First-principles data

Within PET-OMat-S+D3(BJ) (machine-learned potential), trigonal Y$_2$InN$_3$ (space group P-3m1, #164) is found to have an elastic stiffness c44 of 85.30 GPa, a Poisson's ratio (Hill) of 0.258, a v$_L$ (polycrystal) of 6.573 km/s, a transverse elastic wave velocity in the polycrystal of 3.754 km/s and a Debye temperature from elastic wave velocities of 517.9 K.
Within PET-OMat-S (machine-learned potential), hexagonal ZrNbN$_2$ (space group P-6m2, #187) (+1.5% uniaxial strain parallel to [11-20]) is found to have an elastic strain energy of 3.076 meV atom⁻¹ and a stress along the uniaxial loading direction (positive for tension) of 5.937 GPa.
HfSnO4 (space group Cmmm) (-0.5% uniaxial strain along [001]) was studied in GGA-PBE, where its unit-cell parameter a equals 6.860 angstrom, its unit-cell edge length b equals 6.907 angstrom, its lattice parameter c equals 3.206 angstrom, its density equals 7.896 g/cm^3, its avg. NN distance r$_{NN}$ equals 2.089 angstrom and its distance from hafnium to the closest atom in its first coordination shell equals 2.083 angstrom.
Within GGA-PBEsol, orthorhombic Al$_2$TaNbO$_8$ (space group Pnc2, #30) (remark: doubtful) is found to have an electron band mass of 0.98 m₀.
Within RPBE, ZnSe (uniaxial strain ∥ [111]: +2%, transverse dimensions constant) is found to have an elastic strain energy of 2.774 meV atom⁻¹ and a stress along the uniaxial loading direction (positive for tension) of 1.837 GPa.
α-quartz GeO2 (space group P3121) (-0.75% uniaxial strain along [11-20]) was studied in MACE-MPA-0 (machine-learned potential), where its volume per atom equals 14.3 Å^3/atom. Measurements on unstrained GeO2 (P3121) find a volume of 13.54 Å³/atom (298 K, diffraction).
orthorhombic Ga$_2$InP$_2$As (space group Imm2, #44) was studied in PBE+D3(BJ), where its electron band mass equals 0.07 m₀.
Within MACE-MPA-0 (machine-learned potential), tetragonal Ti$_2$AgZn (space group P4/mmm, #123) is found to have a Hill shear modulus of 43.19 GPa, a polycrystalline Young's modulus (Hill) of 115.4 GPa, an elastic stiffness c11 of 154.6 GPa, an elastic stiffness c12 of 83.97 GPa, an elastic stiffness c13 of 105.2 GPa and an elastic stiffness c33 of 158.3 GPa.
trigonal In$_3$GaSe$_4$ (space group P3m1, #156) was studied in PBE0@PBE, where its theoretical lowest direct bandgap equals 1.607 eV.
Within GFN1-xTB (tight binding), rhombohedral Bi$_3$Se$_4$ (space group R-3m, #166) (-0.8% uniaxial strain parallel to [11-20]) is found to have a volume per atom of 26.0 Å^3/atom. Experiment gives unstrained Bi3Se4 (R-3m) a volume of 29.67 Å³/atom (diffraction).
Ti10Ge5Si (space group Amm2) (+1% biaxial strain in the (100) plane) was studied in GGA-PBE, where its density of states within about 0.4 eV of the Fermi energy equals 0.709 states/eV per atom.
tetragonal HfSnSi$_2$O$_8$ (space group I-4m2, #119) (-0.5% biaxial strain parallel to (001)) was studied in GGA-PBEsol, where its elastic strain energy equals 0.738 meV atom⁻¹ and its average of the two in-plane principal stresses (tension taken as positive) equals -1.892 GPa.
Within GGA-PBEsol, trigonal NaLiSe$_2$ (space group P3m1, #156) (remark: doubtful: the gap is so narrow that the bands may be inverted) is found to have a hole conductivity effective mass (directional harmonic mean) of 0.914 m₀.
WMoS4 (space group P-6m2) was studied in LDA, where its bulk modulus B$_0$ equals 69 GPa.
trigonal TiS$_2$ (space group P-3m1, #164) was studied in optB88-vdW (remark: without LO-TO splitting), where its top zone-centre optical mode equals 362 cm-1.
CuAu-ordered Ga$_2$SbAs was studied in GGA-PBEsol, where its frequency of the lowest Γ-point optical mode (negative values denote imaginary frequencies) equals 59.21 cm-1.
trigonal BeH$_2$ (space group P3$_1$21, #152) was studied in HSE06@PBE, where its theoretical lowest direct bandgap equals 7.456 eV.
Within r²SCAN, rhombohedral Sn$_2$GeSi$_7$ (space group R3m, #160) (-3% biaxial strain parallel to (0001)) is found to have a volume per atom of 22.0 Å^3/atom.
monoclinic Ti$_2$GeO$_6$ (space group C2, #5) was studied in LDA (remark: doubtful), where its hole conductivity effective mass (directional harmonic mean) equals 2.699 m₀.
Within PET-OMat-S (machine-learned potential), trigonal FeAlNAs (space group P3m1, #156) (remark: not the ground state) is found to have a frequency of the lowest Γ-point optical mode (negative values denote imaginary frequencies) of 97.34 cm-1.
tetragonal Mg$_3$Zn$_2$O$_5$ (space group I4/mmm, #139) was studied in GGA-PBEsol, where its unit-cell parameter a equals 2.999 angstrom, its lattice parameter c equals 21.15 angstrom, its density equals 4.952 g/cm^3 and its avg. NN distance r$_{NN}$ equals 2.109 angstrom.
Within GGA-PBE, cubic RuPb$_2$TaO$_6$ (space group Fm-3m, #225) (-3% biaxial (111) strain at constant perpendicular cell length) is found to have a net spin moment of 0.10 μ_B/atom.
monoclinic BiSb$_3$SeTe$_5$ (space group Cm, #8) (-2.4% biaxial strain parallel to (100)) was studied in PBE+D3(BJ), where its elastic strain energy equals 8.283 meV atom⁻¹ and its average of the two in-plane principal stresses (tension taken as positive) equals -1.815 GPa.
Within SevenNet-l3i5 (machine-learned potential), monoclinic Ta$_3$Nb$_4$VN$_8$ (space group Cm, #8) (+2.4% biaxial strain parallel to (001)) is found to have a volume per atom of 11.2 Å^3/atom.